Simulation summary

| formula | symmetry | system | expt. | functional | result |
|---|---|---|---|---|---|
| Sr6YPd17 | R3m, no. 160 | - | - | DFT (r2SCAN) | net spin moment 0.00 μB per atom |
| Nb2AuN | Cmcm, no. 63 | - | - | DFT (r2SCAN) | cell volume per atom 14.3 A^3/atom |
| NiIn | C2/m | - | NiIn (P6/mmm): formation enthalpy = -47.35 kJ/mol (298.15 K, experimental value quoted from Schmid) | DFT (r2SCAN) | formation energy -0.16 eV/atom |
| CuGeSbTe | P-421m, no. 113 | - | - | r2SCAN+rVV10 | net spin moment 0.00 μB per atom |
| Nd2Ti3O9 | Cm, no. 8 | - | - | DFT (r2SCAN) | ρ 5.57 g/cc; ΔE vs. competing phases 33 meV atom⁻¹ |
| Sr8Ca7CrO16 | P-1, no. 2 | - | - | r2SCAN0 | formation energy -2.95 eV/atom |
| YVO3 | Pnma | - | - | DFT (r2SCAN) | formation energy -3.30 eV/atom |
| cobalt mononitride | P42/mnm, no. 136 | (310) slab | - | DFT (r2SCAN) | electron work function 5.44 eV |
| Li2SrAl2O2N2 | P42/m, no. 84 | - | - | DFT (r2SCAN) | formation energy -2.04 eV/atom |
| AgV4S8 | Cm, no. 8 | - | - | DFT (r2SCAN) | formation energy -0.96 eV/atom |
| Li2HgGaAlS5 | C2, no. 5 | - | - | DFT (r2SCAN) | B_0 48 GPa |
| Sc3V2Mn4N3 | I4/mmm, no. 139 | - | - | DFT (r2SCAN) | net spin moment 0.00 μB per atom |
| Mg2HfZr4TiN8 | C2/m | - | - | DFT (r2SCAN) | formation energy -1.79 eV/atom |
| Sc2OsSi2 | Pbam, no. 55 | - | - | DFT (r2SCAN) | mean energy for a set of vacant lattice sites 2.66 eV |
| Li4TlBiO6 | P2/c, no. 13 | - | - | DFT (r2SCAN) | net spin moment 0.00 μB per atom |
| Cu7Se4 | Pnma | (011) surface | - | DFT (r2SCAN) | electron work function 5.16 eV |
| KCa23BiZr3O32 | Amm2 | - | - | r2SCAN0 | net spin moment 0.00 μB per atom |
| ZrIrSi | Pnma | (010) surface, sites: 2 | - | the study of adsorption in the RPA (on RPBE's orbitals and structures) | ΔE_RPA(top − best non-top site) for CO 0.17 eV |
| LiSbTe2 | R-3m, no. 166 | - | - | hybrid DFT (HSE06) | calculated band gap 1.12 eV |
| cadmium thiogallate (CdGa2S4) | - | - | volume = 22.37 Å³/atom (diffraction) | r2SCAN+rVV10 | cell volume per atom 22.4 A^3/atom |
| Ho4Si2As3 | P-3m1, no. 164 | - | - | DFT (r2SCAN) | formation energy -1.40 eV/atom |
| Ti6N7 | R-3, no. 148 | - | - | DFT (r2SCAN) | formation energy -1.84 eV/atom |
| LiTaGa2 | P4/mmm, no. 123 | (111) slab | - | DFT-PBEsol | electron work function 4.23 eV |
| Mg4Zn4As2Te3Se2 | R3m, no. 160 | - | - | r2SCAN+rVV10 | B_0 46 GPa |